DFT results

## LiTi2TcIn2 (space group P4/mmm)
r²SCAN results
formation enthalpy: -0.40 eV per atom

## tetragonal SrB2S4 (space group #97)
r²SCAN results
formation enthalpy: -1.10 eV per atom

## Hg3GeF6 (space group R-3)
rev-vdW-DF2 results
formation enthalpy: -1.79 eV per atom

## orthorhombic Li2TiO3 (space group #36)
r²SCAN results
formation enthalpy: -2.80 eV per atom
expt.: Li2TiO3 (C2/c): formation enthalpy -1670 kJ/mol

## cubic LiScIrAs (space group #216)
DFT-LDA results
formation enthalpy: -0.82 eV per atom

## tetragonal Na4Pt3 (space group #123)
r²SCAN results
formation enthalpy: 0.05 eV per atom

## rhombohedral RbInO2 (space group #166)
HSE results
formation enthalpy: -1.51 eV per atom

## LiThGeH (space group P-6m2)
r²SCAN results
formation enthalpy: -0.76 eV per atom

## cubic YRh2In (space group #225)
r²SCAN results
formation enthalpy: -0.81 eV per atom

## Zn2Pt3O8 (space group P-1)
r²SCAN results
formation enthalpy: -0.92 eV per atom

## hexagonal BaTl2 (space group #194)
r²SCAN+rVV10 results
formation enthalpy: -0.53 eV per atom

## monoclinic SrSnS2 (space group #6)
vdW-DF3-opt2 results
formation enthalpy: -1.42 eV per atom

## monoclinic PtI2 (space group #12)
r²SCAN+D4 results
formation enthalpy: -0.14 eV per atom
expt.: PtI2 (phase not stated): formation enthalpy -16.7 kJ/mol (298 K)

## monoclinic ordered GaSe0.75S0.25 (space group #6)
vdW-DF-cx results
formation enthalpy: -0.57 eV per atom

## orthorhombic UCoNi2B2 (space group #65)
r²SCAN results
formation enthalpy: -0.33 eV per atom

## tetragonal Ba(SCN)2 (space group #108)
r²SCAN results
formation enthalpy: -0.52 eV per atom

## tetragonal Mg2SnGeP4 (space group #121)
r²SCAN results
formation enthalpy: -0.37 eV per atom

## trigonal MgMn2Sb2 (space group #164)
r²SCAN+rVV10 results
formation enthalpy: -0.25 eV per atom

## cubic BaPdSi (space group #198)
r²SCAN+rVV10 results
formation enthalpy: -0.80 eV per atom

## tetragonal CsAgHg3O4 (space group #111)
r²SCAN results
formation enthalpy: -0.55 eV per atom

## monoclinic Li5NpO6 (space group #12)
r²SCAN results
formation enthalpy: -2.46 eV per atom

## CsCl-type RhGa
r²SCAN results
formation enthalpy: -0.73 eV per atom
expt.: formation enthalpy -146 kJ/mol (give or take 0.024, by direct synthesis calorimetry)

## La5Mg (space group R32)
r²SCAN results
formation enthalpy: -0.03 eV per atom

## trigonal ordered Rb0.5Li0.5Cl (space group #152)
r²SCAN results
formation enthalpy: -2.15 eV per atom

## InHfF7 (space group Amm2)
r²SCAN results
formation enthalpy: -3.46 eV per atom

## CsKLiGaF6 (space group F-43m)
r²SCAN results
formation enthalpy: -3.05 eV per atom

## rhombohedral Sr2Cd3O5 (space group #160)
r²SCAN results
formation enthalpy: -1.86 eV per atom

## SrPtGa3 (space group Cmcm)
r²SCAN results
formation enthalpy: -0.76 eV per atom

## Li3UO4 (space group I4/mmm)
r²SCAN results
formation enthalpy: -2.81 eV per atom

## tetragonal Th2PtGe2 (space group #115)
r²SCAN results
formation enthalpy: -0.96 eV per atom

## rhombohedral In3AsSe2S (space group #160)
HSE06+D3 results
formation enthalpy: -0.53 eV per atom

## tetragonal SrAuAl (space group #109)
r²SCAN results
formation enthalpy: -0.64 eV per atom